Calculated properties

We ran r²SCAN+rVV10 on 2H-WS2 (space group P63/mmc) and found that its atomic volume is 18 Å³/atom. As measured, it has a volume of 17.68 Å³/atom (diffraction).
When YSi2VO8 (space group I-4m2, no. 119) is calculated with GGA-PBE, the effective mass of electrons is 3.09 m_e.
When TaNb2N3 (space group P2_1/m, no. 11) (uniaxially strained by -1% along [001]) is calculated with GGA-PBEsol, the mean density of states in a window of roughly ±0.4 eV centred on E_F is 0.407 states/eV per atom, the strain energy is 0.860 meV per atom and the uniaxial stress (tension positive) is -2.700 GPa.
When HfZrTiN3 (space group P3m1, no. 156) is calculated with PET-OMat-S (machine-learned potential), the elastic constant C44 is 168.3 GPa, the Poisson's ratio (Voigt–Reuss–Hill average) is 0.254, the polycrystalline longitudinal sound velocity is 6.986 km/s, the shear sound speed (polycrystalline) is 4.013 km/s and the θ_D from elastic constants is 593.5 K.